DFT results

| Formula | Symmetry | System | Theory | V/N [Å³/atom] | measured |
|---|---|---|---|---|---|
| In3PdPt2Zn3Zr3 | Imm2, #44 | P = 10 GPa | PET-OMAD-S (machine-learned potential) | 16 | - |
| Gd2Si2O7 | C2/m | - | rigid-ion Morse (force field) | 14 | Gd2Si2O7 (P-1): volume = 12.29 Å³/atom (diffraction) |